Simulation summary

| compound | space group | system | functional | result | experimental value |
|---|---|---|---|---|---|
| C<sub>2</sub>H<sub>8</sub>FN<sub>4</sub>O<sub>4</sub>P | Cc, no. 9 | uniaxial strain ε = -1.6% along [001] | rVV10 | calculated E<sub>g</sub>^dir 4.883 eV | - |
| C6H8N8O8 | C2/m | at 1.5 GPa | rVV10 | volume 8.9 Å³/atom | C6H8N8O8 (C2/m) at ambient pressure: volume 9.69 Å³/atom (294 K, diffraction) |
| L12 PdCu<sub>3</sub> | - | ε = +2% along [001], all other strain components zero | r²SCAN | calculated band-gap energy 0.00 eV | unstrained PdCu3 (Fm-3m): band gap 0 eV (a metal, no gap) |
| Ti-V-Co compound Ti<sub>3</sub>VCo<sub>4</sub> | P4/mmm, no. 123 | - | MACE-MPA-0 (machine-learned potential) | compression modulus 163 GPa | - |
| Nb-W-Mo compound Nb<sub>3</sub>W<sub>3</sub>Mo<sub>2</sub> | Cmm2, no. 35 | uniaxial strain ε = +2% along [100] | SevenNet-l3i5 (machine-learned potential) | volume 16.9 Å³/atom | - |
| NaFeAlH<sub>6</sub> (sodium iron aluminum hydride) | P312, no. 149 | (0001) biaxial strain, ε = -1.5% | HSE | a-axis lattice constant 4.221 Å; unit cell dimension c 5.123 Å; mass per unit volume 2.350 g/cm3; mean distance to the closest neighbouring atom 1.673 Å; shortest center-to-vertex distance in the Fe coordination polyhedron 1.585 Å; maximum first-shell Fe–neighbour separation r<sub>max</sub> 1.585 Å | - |
| Ru-Co-Ni compound RuCo<sub>4</sub>Ni | Amm2, no. 38 | - | r²SCAN | electronic DOS in a window of about ±0.2 eV centered on the Fermi energy 0.894 states/eV per atom; spin polarisation in the vicinity of the Fermi level -35.15 %; highest spin moment of any atom 1.893 μ_B | - |
| Cu<sub>3</sub>SeF<sub>8</sub> | C222, no. 21 | - | MS1 | calculated band-gap energy 0.00 eV | - |